Simulation summary

NiMg (space group Pm-3m) by PBEsol => V/N 13.6 Å3/atom
ordered CuIn0.5Al0.5O2 (space group P-3m1) by PBEsol => V/N 11.7 Å3/atom
ordered Hf0.75Zr0.25O2 (space group P-4m2) by SevenNet-0 (machine-learned potential) => V/N 11.4 Å3/atom
ordered HfSn0.5Si0.5O4 (space group I-4m2), (100) plane strained biaxially by -2% by SevenNet-l3i5 (machine-learned potential) => V/N 11.9 Å3/atom
ordered Ge0.5Si0.5O2 (space group P63), at 12 GPa by WC => V/N 14.0 Å3/atom
EuPd2Sn2 (space group P4/nmm) by PBEsol => V/N 22.0 Å3/atom
hcp Cd (space group P63/mmc), at 4 GPa by PBEsol => V/N 19.7 Å3/atom [measured: Cd (P63/mmc) at ambient pressure: volume = 21.59 Å³/atom (diffraction)]
ScMn4Ga4Al4 (space group I4/mmm) by PBE => V/N 14.9 Å3/atom
BaNiS2 (space group P4/nmm), +2% uniaxial strain along [110] by PET-MAD-S 1.6 (machine-learned potential) => V/N 21.9 Å3/atom [measured: unstrained BaNiS2 (P4/nmm): volume = 21.82 Å³/atom (diffraction)]
CuCd (space group Fd-3m) by PET-OMat-S (machine-learned potential) => V/N 16.5 Å3/atom
CdAlGaS4 (space group I-4) by rev-vdW-DF2 => V/N 22.6 Å3/atom
Th2Ag (space group I4/mcm) by PET-OMat-S (machine-learned potential) => V/N 28.3 Å3/atom [measured: volume = 28.06 Å³/atom (diffraction)]
ScInGa2O6 (space group P-3m1), (10-10) plane strained biaxially by -1% by MACE-MPA-0+D3(BJ) (machine-learned potential) => V/N 11.4 Å3/atom
PbSiS3 (space group R3c), -1% uniaxial strain along [0001] by PET-OMat-S (machine-learned potential) => V/N 28.7 Å3/atom
Ni3Cu3Sn2 (space group Pm), uniaxially strained by -2% along [001] by PBE => V/N 13.6 Å3/atom
B20 cobalt monosilicide (space group P213) by GFN1-xTB (tight binding) => V/N 11.5 Å3/atom
Sr3HfTiO7 (space group I4mm), -2.4% biaxial strain in the (001) plane by PBEsol => V/N 13.2 Å3/atom
ordered Zr0.5Ti0.5Si0.5Ge0.5 (space group Pmmm) by PET-OMAD-S (machine-learned potential) => V/N 16.5 Å3/atom
brunogeierite (GeFe2O4), uniaxially strained by -0.8% along [111] by PBE => V/N 10.8 Å3/atom [measured: unstrained GeFe2O4 (Fd-3m): volume = 10.63 Å³/atom (diffraction)]
RbMgNdHg (space group F-43m) by PBEsol (remark: not the ground state) => V/N 32.7 Å3/atom
YCu (space group Pm-3m) by r2SCAN => V/N 20.7 Å3/atom
hexagonal diamond Si (space group P63/mmc), +3% biaxial strain in the (0001) plane by PBEsol => V/N 21.0 Å3/atom [measured: unstrained Si (Fd-3m): volume = 20.02 Å³/atom (298 K, diffraction)]
TiWAl6 (space group C2/m) by EAM (force field) (remark: doubtful: it relaxed to a cell whose proportions differ from the given one's by over 8%) => V/N 16.8 Å3/atom
Tl (space group Fm-3m) by LDA => V/N 27.5 Å3/atom [measured: Tl (P63/mmc): volume = 28.57 Å³/atom (297 K, diffraction)]
ordered Mg0.5Zn0.5Si0.5Ge0.5O3 (space group R3), uniaxially strained by +1% along [0001] by PET-OMat-S (machine-learned potential) => V/N 9.8 Å3/atom
Hg2STe (space group P3m1), -2% uniaxial strain along [0001] by PBEsol => V/N 29.7 Å3/atom
TaNb3As2P2 (space group Cm), +0.5% biaxial strain in the (001) plane by PBEsol => V/N 16.4 Å3/atom
In2NAs (space group R3m) by PBEsol => V/N 21.2 Å3/atom
Hf2MoTi2N5 (space group Imm2) by PBE => V/N 10.6 Å3/atom
beta-tin by PBEsol => V/N 26.8 Å3/atom [measured: volume = 27.05 Å³/atom (diffraction)]
ilmenite-type magnesium metastannate by PBE+D3(BJ) => V/N 11.7 Å3/atom
β-molybdenum digermanide (space group I4/mmm) by CHGNet 0.3.0 (machine-learned potential) => V/N 15.5 Å3/atom [measured: MoGe2 (Pnma): volume = 15.65 Å³/atom (diffraction)]